Computed values

triclinic GeH2K3NO3 in P-1, neutral vacancy on the H sublattice (site 2 of 2), 40-atom simulation cell by evGW0@r2SCAN → calculated largest Eg near the Fermi energy 4.104 eV, calculated E_LUMO − E_HOMO 4.104 eV
monoclinic BaSe4SrTi in P21/m by HSE06 → calculated largest Eg near the Fermi energy 2.645 eV, calculated E_LUMO − E_HOMO 2.645 eV
trigonal Cd2SeTe2Zn in P3m1 by r2SCAN+D3(BJ)-ATM → calculated largest Eg near the Fermi energy 0.598 eV, calculated E_LUMO − E_HOMO 0.598 eV
orthorhombic Ni3V2O8 (nickel orthovanadate) in Cmce, substitutional Nb on the vanadium site, 1/4 substitution by HISS → calculated largest Eg near the Fermi energy 4.289 eV, calculated E_LUMO − E_HOMO 4.289 eV, total spin moment per cell 12 μB, maximum site-projected spin moment 1.756 μB [experiment: undoped Ni3V2O8 (Kagome staircase, commensurate antiferromagnetic state, Cmce): band gap 2.35 eV (single crystal, 1.6 K, optical absorption)]
monoclinic ordered Mg0.125Zn0.875S0.625Te0.375 in Cm, substitutional Bi on the S site (site 4 of 5), 1/10 substitution by HSE06 → calculated largest Eg near the Fermi energy 0.841 eV, calculated E_LUMO − E_HOMO 0.640 eV, total spin moment per cell 1 μB, maximum site-projected spin moment 0.291 μB
orthorhombic Al3As4Ga3P2 in Pmm2, substitutional Si on the Ga site (next to 3 As and 1 P), 1/6 substitution by vdW-DF-cx → calculated largest Eg near the Fermi energy 1.235 eV, calculated E_LUMO − E_HOMO 0.000 eV
InTaO4 in I41md, neutral Ta-on-In antisite, 24-atom cell by HSE06 (remark: doubtful: the moment doesn't fit the electron count, so bands are partly filled on this k-mesh) → calculated largest Eg near the Fermi energy 2.934 eV, calculated E_LUMO − E_HOMO 0.000 eV, total spin moment per cell 1.499 μB, maximum site-projected spin moment 0.758 μB
rhombohedral H6K2O6Sn in R-3, neutral vacancy on the H sublattice, 60-atom simulation cell by r2SCAN+rVV10 (remark: doubtful) → calculated largest Eg near the Fermi energy 2.541 eV
Sr2MgPoO6 in C2/m, Bi substituting for Po, 1 in 4 by HSE06 (remark: doubtful: a hybrid seldom loses a moment, so this one has probably kept a false state from its start) → calculated largest Eg near the Fermi energy 2.614 eV, calculated E_LUMO − E_HOMO 0.000 eV, total spin moment per cell 0.000 μB, maximum site-projected spin moment 0.000 μB
orthorhombic SeTeW in Pmmn, neutral vacancy on the Se sublattice, 24-atom simulation cell by HSE06 → calculated largest Eg near the Fermi energy 0.740 eV, calculated E_LUMO − E_HOMO 0.740 eV
monoclinic Mg3Nb2O8 in C2/m, substitutional Cl on the O site (next to 1 Nb), 1/16 substitution by HSE06 → calculated largest Eg near the Fermi energy 4.135 eV, calculated E_LUMO − E_HOMO 0.690 eV, total spin moment per cell 1 μB
SrTa2O6 in Pnma by GW (G0W0@HSE06) → calculated largest Eg near the Fermi energy 5.274 eV, calculated E_LUMO − E_HOMO 5.274 eV [experiment: band gap 4.4 eV (powder, diffuse-reflection absorption spectroscopy)]